Calculated properties

Ca2MgPd2(100) surface (Immm, orthorhombic), film thickness 10.8 Å | SCAN+rVV10 | work function Φ 3.25 eV
V3B2 (P4/mbm, tetragonal) | PET-MAD-S 1.6 (machine-learned potential) | V/N 9.8 Å³/atom [observed: volume = 10.02 Å³/atom (diffraction)]
CrSeI (P2_1/m, monoclinic), ultrathin sheet, 2-layer-thick film | PBEsol+DMFT | calculated band-gap energy 1.04 eV
LaCrAs2(11-20) surface (R-3m, rhombohedral), film thickness 6.0 Å | r2SCAN meta-GGA | work function Φ 3.62 eV